Simulation summary

1. (001) InSe surface (space group Pnnm, no. 58), film thickness 4.1 Å: HSE06@PBE calculated minimum direct energy gap 1.920 eV; vs measured: bulk InSe (rhombohedral, R3m): smallest direct gap = 1.35 eV
2. Bi3SbSeTe5 (space group Cm), sheet, 1 layer: rVV10 energy of cleavage 0.42 J/m2
3. Sn2NBr (space group Pmn21, no. 31): PBE+D3(BJ) (remark: doubtful: the gap is so narrow that the bands may be inverted) electron band mass 0.22 m_0
4. (11-20) CuPt-ordered In0.5Ga0.5As surface, film thickness 4.2 Å: DFT (PBE) surface energy σ 0.36 J/m2
5. V2H (space group C2/m), Cr substituting for V, 1 in 24: DFT (PBE) substitutional energy 0.18 eV
6. (110) Pt surface, film thickness 9.7 Å: DFT (PBEsol) density of states within about 0.2 eV of the Fermi energy 1.785 states/eV per atom
7. Al3GaSb3As (space group R3m): revPBE calculated band gap 0.34 eV
8. (10-10) Zn3Si2GeN6 surface (space group P31m, no. 157), film thickness 14.0 Å: r2SCAN+D3(BJ) ionization potential 5.11 eV
9. ordered MgSe0.25Te0.75 (space group P3m1, no. 156): MACE-MPA-0+D3(BJ) (machine-learned potential) volume 31.3 Å³/atom
10. PtTe, (10-10) film, about 7 Å thick, with S for the outermost Te: DFT (PBEsol) WF 5.54 eV
11. (11-20) NiAs-type NiBi surface, film thickness 4.1 Å: SevenNet-l3i5 (machine-learned potential) surface energy σ 0.43 J/m2
12. Mo2ReS3Se3 (space group Cm, no. 8), freestanding sheet, 2 ML: r2SCAN+D3(BJ) (remark: doubtful) WF 4.20 eV
13. BaCu2Se2 (space group I4/mmm, no. 139), point defect S_Se, 1 out of 10: HSEsol calculated widest band gap in the vicinity of the Fermi level 1.207 eV, calculated occupied-unoccupied gap 1.207 eV; vs measured: undoped BaCu2Se2 (Pnma): band gap = 1.8 eV (powder, 295 K, diffuse reflectance)
14. ordered AlP0.4As0.6 (space group I-4m2, no. 119): r2SCAN meta-GGA (remark: doubtful) electron band mass 0.33 m_0
15. rhombohedral LaAlO3: r2SCAN meta-GGA volume 10.9 Å³/atom; vs measured: volume = 11.05 Å³/atom (diffraction)
16. (11-20) ordered Cd0.5Zn0.5S0.5Se0.5 surface (space group P3m1, no. 156), film thickness 6.2 Å: MACE-MPA-0 (machine-learned potential) surface energy σ 0.31 J/m2
17. (0001) t-Te surface, film thickness 7.9 Å: DFT (PBE) WF 4.57 eV; vs measured: Te (hexagonal, P3121): work function = 4.95 eV
18. Ga3AlAs4 (space group R3m), (11-20) surface, 8.0 Å film: DFT-LDA ionization potential 5.12 eV
19. Fe2CoPt2Mn3 (space group C2/m): RPBE (remark: doubtful: it includes the strain energy of another functional's geometry) E_form -0.01 eV atom⁻¹
20. (101) Th2Al surface (space group I4/mcm, no. 140), film thickness 4.5 Å: r2SCAN+SOC density of states within about 0.2 eV of the Fermi energy 1.513 states/eV per atom
21. AlAs, (001) film, about 8 Å thick, with Sb for the outermost Al: r2SCAN meta-GGA density of states within about 0.2 eV of the Fermi energy 0.428 states/eV per atom
22. Ta3B4 (space group Immm), (010) surface, 8.2 Å film: DFT (PBEsol) calculated band gap 0.00 eV
23. LiPbOI (space group C2/m), (010) surface, 10.1 Å film: r2SCAN+rVV10 EA 2.99 eV
24. PtTe2 (space group P-3m1, no. 164): PBE+D3(BJ)-ATM volume 24.4 Å³/atom; vs measured: volume = 24.43 Å³/atom (diffraction)
25. (001) β-SbO2 surface, film thickness 9.1 Å: DFT (PBEsol) WF 5.43 eV
26. RbKBr2 (space group P4/mmm): r2SCAN meta-GGA volume 33.3 Å³/atom
27. (100) Mn2AlB2 MAB phase surface, film thickness 8.6 Å: DFT (PBEsol) density of states within about 0.2 eV of the Fermi energy 0.624 states/eV per atom, spin polarization ratio near the Fermi energy 15.60 %, maximum local spin moment 2.357 μB
28. MoNi, (101)-oriented film, thickness ≈ 11 Å, indexed as {111} in the underlying cubic cell, Co substituted for the outermost Ni: DFT-LDA density of states within about 0.2 eV of the Fermi energy 1.045 states/eV per atom
29. GeAs (space group I4mm), (100) surface, 9.3 Å film: AM05 calculated band gap 0.00 eV; vs measured: bulk GeAs (monoclinic layered, C2/m): band gap = 0.8 eV (single crystal, 77 K, scanning tunnelling spectroscopy)
30. ordered Ta0.2Nb0.8Ru (space group C2/m, no. 12): r2SCAN meta-GGA E_form -0.35 eV atom⁻¹
31. ZnSnAsP (space group Cc): rev-vdW-DF2 highest zone-center phonon frequency of the computed cell 323.4 cm⁻¹, ZnSnAs2–ZnSnP2 mixing energy (I-42d endmembers as reference) 2.020 meV per atom
32. (001) orthorhombic Ni3Sn2 surface, film thickness 4.1 Å: r2SCAN meta-GGA surface energy σ 1.24 J/m2